DFT results

Q: What does PBE0@PBE give for SnPbO2 [Pma2] (+1% biaxial strain in the (001) plane) (remark: doubtful: the k-points may have missed a band edge, or a crossing of bands)?
A: The calculated electronic band gap is 3.07 eV.

Q: What does HSE06@PBE give for ReO3-type WO3 (-1.6% biaxial strain in the (111) plane)?
A: The calculated electronic band gap is 2.17 eV.
Experimentally, unstrained WO3 (P21/c) has a band gap of 2.8 eV (approximate).

Q: What does WC give for Ta2As3P [Cm] (-2% uniaxial strain along [001])?
A: The calculated electronic band gap is 0.00 eV.

Q: What does PBE give for In2Ga2As3Bi [P3m1]?
A: The calculated electronic band gap is 0.00 eV.

Task: estimate the LDA result for AgSbSe2 [P3m1] (at 2 GPa).
Answer: calculated electronic band gap 0.18 eV
Experiment gives AgSbSe2 (Fm-3m) at ambient pressure a band gap of 0.58 eV (298 K).

Task: estimate the HSE06@PBE result for ordered Mg0.5Cd0.25Zn0.25S [Pm] (+2.25% biaxial strain in the (010) plane).
Answer: calculated electronic band gap 2.92 eV

Task: estimate the PBEsol result for Na2GeO3 [Cmc21].
Answer: calculated electronic band gap 3.06 eV

Task: estimate the PBE+D3 result for ordered Hg0.25Zn0.75S [Pm].
Answer: calculated electronic band gap 1.31 eV

Task: estimate the PBE result for Mo2Al3 [I4/mmm] (on the lattice of Ru2Al3).
Answer: calculated electronic band gap 0.00 eV

Q: What does HSE03 give for NbAs [I41md] (+3% biaxial strain in the (100) plane)?
A: The calculated electronic band gap is 0.00 eV.
In the lab, unstrained NbAs (I41md) shows a band gap of 0 eV (metallic, no gap).

Task: estimate the r²SCANh result for Y3GaN4 [P-43m].
Answer: calculated electronic band gap 1.46 eV

Task: estimate the r²SCAN+rVV10 result for ordered AlSe0.5S0.5 [R3m] (+2.4% biaxial strain in the (0001) plane, other dimensions held).
Answer: calculated electronic band gap 1.51 eV

Task: estimate the optB88-vdW result for GeCSi6 [Cm].
Answer: calculated electronic band gap 0.00 eV

Q: What does MS2 give for InLiS2 [P3m1]?
A: The calculated electronic band gap is 0.00 eV.
Experimentally, InLiS2 (orthorhombic, Pna21) has a band gap of 3.57 eV (direct).

Q: What does r²SCAN+D3(BJ) give for pyrochlore Hf2Nd2O7?
A: The calculated electronic band gap is 1.93 eV.
Experiment gives it a band gap of 5.0 eV (single crystal, ultraviolet absorption).

Q: What does PBE0@PBE give for ordered Mg0.5Zn0.5Al2O4 [F-43m] (+1.5% biaxial strain in the (001) plane)?
A: The calculated electronic band gap is 6.75 eV.

Q: What does HSE06@PBE give for laurionite (HPbOCl) (+6.75% shear strain between [001] and [010])?
A: The calculated electronic band gap is 4.31 eV.

Task: estimate the r2SCAN result for ordered W0.5Mo0.5O3 [P4mm] (-0.8% biaxial strain in the (001) plane).
Answer: calculated electronic band gap 0.49 eV

Q: What does HSE06@PBE give for In2AlAs3 [P3m1]?
A: The calculated electronic band gap is 0.83 eV.

Task: estimate the PBEsol result for wurtzite GaN [P63mc] (+1.2% biaxial strain in the (11-20) plane).
Answer: calculated electronic band gap 1.69 eV
Experimentally, unstrained GaN (2H, P63mc) has a band gap of 3.4 eV.

Task: estimate the PBE result for a sheet of Bi2Sb4Te9 (+2% biaxial strain in its plane).
Answer: calculated electronic band gap 0.51 eV

Q: What does r²SCAN+rVV10 give for SrCaTi2O6 [Imm2]?
A: The calculated electronic band gap is 2.52 eV.

Task: estimate the HSE06@PBE result for ZnNaP [P4/nmm] (+1.5% uniaxial strain along [001]).
Answer: calculated electronic band gap 1.78 eV

Task: estimate the HSE06@PBE result for α-PbO2-type SnO2 [Pbcn].
Answer: calculated electronic band gap 2.61 eV
As measured, SnO2 (Pbcn) has a band gap of 3.74 eV (film, optical transmission).

Q: What does LDA give for WTiO5 [I4mm]?
A: The calculated electronic band gap is 0.56 eV.

Task: estimate the PBEsol result for Bi2Te3 [R-3m].
Answer: calculated electronic band gap 0.19 eV
Measurements on it find a band gap of 0.15 eV (rhombohedral tetradymite, spectroscopy).

Q: What does GW (G0W0 from PBEsol) give for trigonal Te [P3121] (+0.5% biaxial strain in the (0001) plane)?
A: The calculated electronic band gap is 0.48 eV.
Experiment gives unstrained Te (P3121) a band gap of 0.33 eV (0 K).

Task: estimate the HSE06@PBE result for a 2D slab of SnO.
Answer: calculated electronic band gap 3.97 eV

Task: estimate the PBEsol result for rock-salt CdS (remark: doubtful: the gap is so narrow that the bands may be crossed or inverted).
Answer: calculated electronic band gap 0.14 eV
In experiments on CdS (P63mc), the band gap is 2.58 eV (at 1.3 K).

Q: What does PBE give for MgPb [Pmma] (-1% uniaxial strain along [010])?
A: The calculated electronic band gap is 0.00 eV.

Task: estimate the PBEsol result for VTaO4 [I-4m2].
Answer: calculated electronic band gap 0.00 eV

Task: estimate the r²SCAN+rVV10 result for ordered Nb0.5Ta0.5Al3 [C2/m] (-2% biaxial strain in the (001) plane).
Answer: calculated electronic band gap 0.00 eV